According to LDA, CoSn2 (cobalt distannide) (#140) (+1.5% strain applied along the [110] axis) has a volume of 17.5 Å³/atom. In experiments on unstrained CoSn2 (I4/mcm), the volume is 18.42 Å³/atom (diffraction).

At the PBEsol level, LaYIrPd (F-43m) shows a volume of 21.4 Å³/atom.

According to PBEsol, hcp In (P63/mmc) has a volume of 25.7 Å³/atom. As measured, In (I4/mmm) has a volume of 25.49 Å³/atom (diffraction).

At the HSE06 level, ScO (scandium monoxide) (#194) shows a volume of 11.0 Å³/atom.

According to HSE06, Ti2NbPd (Cmmm) has a volume of 16.4 Å³/atom.

At the r2SCAN level, InAl7N5As2P (#6) shows a volume of 14.7 Å³/atom.

At the HISS level, ScLaPt2Al2 (#164) (at 12 GPa) shows a volume of 18.3 Å³/atom.

According to HSE06, Ti3O (#167) has a volume of 13.4 Å³/atom. Experiment gives Ti3O (P-31c) a volume of 13.72 Å³/atom (diffraction).

According to r2SCAN, TiNb2RuN2 (Imm2) has a volume of 12.4 Å³/atom.

At the r2SCAN+D3(BJ)-ATM level, B2AsP (#115) ((1,1) superlattice) shows a volume of 12.5 Å³/atom.

According to optB88-vdW, HfZrCu2 (P4mm) has a volume of 17.2 Å³/atom.

At the HSE06 level, LaIrAs (#109) ((100) plane strained biaxially by -1%) shows a volume of 21.8 Å³/atom.

At the PBEsol level, Y5Zn (P4/mmm) shows a volume of 27.9 Å³/atom.

At the r2SCAN-L level, ReAlSi (#129) shows a volume of 13.5 Å³/atom.

According to PBEsol, Mg3ScAg4 (#123) has a volume of 18.2 Å³/atom.

At the HSE06 level, SiC (silicon carbide) (#44) (at 5 GPa) shows a volume of 10.5 Å³/atom. Measurements on SiC (R3m) at ambient pressure find a volume of 10.33 Å³/atom (diffraction).

According to mBEEF, La2AuGe (#225) has a volume of 26.4 Å³/atom.

According to MACE-MPA-0 (machine-learned potential), Sc2CuAl3 (Cm) has a volume of 17.7 Å³/atom.

At the LDA level, Pd2Cu2InSn (I4mm) shows a volume of 15.9 Å³/atom.

According to r2SCAN, Sr2OIBr (Ima2) (+0.75% biaxial strain in the (100) plane) has a volume of 30.6 Å³/atom.

According to SevenNet-0 (machine-learned potential), zinc-blende CdSe (F-43m) (-1.5% biaxial strain in the (111) plane) has a volume of 29.5 Å³/atom. In the lab, unstrained CdSe (P63mc) shows a volume of 28.05 Å³/atom (diffraction).

According to r2SCAN+SOC, ordered Ca2NBr0.5I0.5 (#166) has a volume of 21.6 Å³/atom.

At the PET-OMAD-S (machine-learned potential) level, La2PdPt (#38) (remark: doubtful: it relaxed to a cell whose proportions differ from the given one's by over 8%) shows a volume of 24.6 Å³/atom.

At the vdW-DF-cx level, Au3AsTe4 (I-42m) shows a volume of 30.3 Å³/atom.